Calculated properties

1. TlAlPAs in Pmm2: HSE calculated band-gap energy 0.8 eV
2. MoReSe$_{4}$ in Cm, -3.6% uniaxial strain along [100]: rev-vdW-DF2 lattice parameter along the a axis 12.76 Å, length of lattice vector b 3.277 Å, unit-cell parameter c 5.750 Å, volumetric mass density 8.350 g/cm^3, mean nearest-neighbour distance 2.519 Å, minimum first-shell coordination distance d$_{min}$ of Re 2.497 Å
3. AuCu3-type YIn3 in Pm-3m: MACE-MPA-0 (machine-learned potential) volume 25 Å³ per atom; vs experimental value: volume 24.33 Å³/atom (diffraction)
4. Al3AgSn in Cm: SCAN average DOS within approximately ±0.2 eV of the Fermi level 0.378 states/eV per atom
5. Gd$_{3}$Ni$_{8}$Al in P6$_{3}$/mmc: PBE+U volume 15 Å³ per atom
6. stannic oxide (SnO$_{2}$) in P6$_{3}$mc, +4.5% biaxial strain in the (0001) plane, other dimensions held: DFT-LDA calculated band-gap energy 1.1 eV; vs experimental value: unstrained SnO2 (phase not stated): band gap 3.5 eV (before swift heavy ion irradiation)
7. CsCl-type AgZn: GGA-PBEsol volume 15 Å³ per atom; vs experimental value: volume 15.72 Å³/atom (diffraction)
8. Ag2In2SeTe3 in C2: B3LYP calculated lowest direct bandgap 1.277 eV
9. ScGe$_{2}$SbTe$_{5}$ in P3m1: DFT-LDA (remark: doubtful: the gap is so narrow that the bands may be inverted) conduction-band effective mass 0.20 m₀
10. CrAlO$_{2}$Cl$_{2}$ in Pmm2: LDA (VWN) calculated band-gap energy 0.8 eV
11. Pb4Sn3Se7 in R-3m: vdW-DF calculated lowest direct bandgap 0.479 eV
12. ZrTi$_{4}$N$_{5}$ in R$\bar{3}$m: PET-OMAD-S (machine-learned potential) (remark: without LO-TO splitting) highest phonon wavenumber at q = 0 (without LO–TO splitting) 612 1/cm
13. Ba$_{2}$TiZrO$_{6}$ in P4/mmm, at 4.5 GPa: PET-OMAD-S (machine-learned potential) volume 13 Å³ per atom
14. InSbSe$_{2}$Te in R3m: PBE+D3(BJ) lowest zone-centre optic mode frequency (negative when imaginary) 48.93 1/cm
15. Al$_{4}$WC$_{5}$ in R$\bar{3}$m: GGA-PBEsol formation energy from the elements 0.3 eV atom⁻¹
16. Cd$_{5}$S$_{2}$SeTe$_{2}$ in R3m, -2.25% uniaxial strain along [0001]: r²SCAN lattice parameter along the a axis 4.412 Å, unit-cell parameter c 52.62 Å, volumetric mass density 5.393 g/cm^3, mean nearest-neighbour distance 2.617 Å, minimum first-shell coordination distance d$_{min}$ of Cd 2.525 Å, maximum distance from Cd to its first-shell neighbors 2.815 Å
17. CdMgTe$_{2}$ in P3m1, -1.6% biaxial strain in the (0001) plane: PBE+D3(BJ) directional harmonic mean hole mass ⟨1/m$_{h}$*⟩⁻¹ 0.303 m₀, E$_{strained}$ − E$_{unstrained}$ 3.828 meV/atom, average of the two in-plane principal stresses (tension taken as positive) -1.083 GPa
18. ThO2 in Fm-3m, +3.6% shear strain between [001] and [110]: GGA-PBEsol E$_{strained}$ − E$_{unstrained}$ 4.583 meV/atom, shear stress σ$_{s}$ 2.843 GPa
19. Co3IrSi4 in R3: r²SCAN (remark: doubtful: it includes the strain energy of another functional's geometry) formation energy from the elements -0.5 eV atom⁻¹
20. vanadium(IV) sulfide (VS$_{2}$), isolated sheet, on the lattice of TaS2: WC lowest zone-centre optic mode frequency (negative when imaginary) 62.40 1/cm
21. NiAgCu$_{2}$ in R$\bar{3}$m: MACE-MPA-0 (machine-learned potential) formation energy from the elements 0.1 eV atom⁻¹
22. In$_{3}$GaSe$_{2}$S$_{2}$ in R3m, +1.6% biaxial strain in the (0001) plane: MACE-MPA-0+D3(BJ) (machine-learned potential) E$_{strained}$ − E$_{unstrained}$ 4.305 meV/atom, average of the two in-plane principal stresses (tension taken as positive) 1.533 GPa
23. HfTiN2 in C2/m, on the lattice of HfZrN2: r2SCAN+rVV10 average DOS within approximately ±0.2 eV of the Fermi level 0.348 states/eV per atom
24. SiSn in Pmma, -0.8% biaxial strain in the (001) plane: DFT-LDA E$_{strained}$ − E$_{unstrained}$ 1.015 meV/atom, average of the two in-plane principal stresses (tension taken as positive) -0.725 GPa
25. BaRhAgAs2 in I-4m2, +1.5% biaxial strain in the (001) plane: GGA-PBE average DOS within approximately ±0.2 eV of the Fermi level 0.661 states/eV per atom, E$_{strained}$ − E$_{unstrained}$ 0.682 meV/atom, average of the two in-plane principal stresses (tension taken as positive) 0.732 GPa
26. GeSi$_{5}$ in I$\bar{4}$m2, -1.5% biaxial strain in the (110) plane: GFN1-xTB (tight binding) lowest zone-centre optic mode frequency (negative when imaginary) 93.16 1/cm
27. Cu$_{2}$InGaO$_{4}$ in P$\bar{3}$m1: GGA-PBE compression modulus 130 GPa
28. K$_{2}$PbSnIBr$_{5}$ in Pmmm: GGA-PBEsol volumetric mass density 3.838 g/cm^3, mean nearest-neighbour distance 3.112 Å, lattice parameter along the a axis 5.772 Å, length of lattice vector b 6.033 Å, unit-cell parameter c 11.56 Å, ⟨d⟩ from the K site to its 12 NNs 4.148 Å
29. Sn7Si in Cm: GGA-PBE calculated band-gap energy 0.0 eV
30. 3C-carborundum in F$\bar{4}$3m: GGA-PBEsol formation energy from the elements -0.3 eV atom⁻¹; vs experimental value: formation enthalpy -65.3 kJ/mol (cubic, beta, 298.15 K)
31. CoCu in P$\bar{6}$m2: r²SCAN net magnetization 0.9 μB per atom
32. Mo$_{2}$CoNiSi$_{2}$ in R$\bar{3}$m: r²SCAN calculated band-gap energy 0.0 eV